Simulation summary

1. In₃S₄ (No. 227), +2% biaxial strain in the (001) plane: DFT-PBEsol atomic volume 23.9 A^3/atom; vs lab value: unstrained In3S4 (Fd-3m): volume = 22.02 Å³/atom (diffraction)
2. SrY4Se5 (R-3m): DFT-PBEsol atomic volume 24.1 A^3/atom
3. AuGaTe₂ (No. 122): AM05 atomic volume 29.7 A^3/atom
4. WHf₂Se₃Te₃ (No. 8), at 4 GPa: r2SCAN+rVV10 atomic volume 23.6 A^3/atom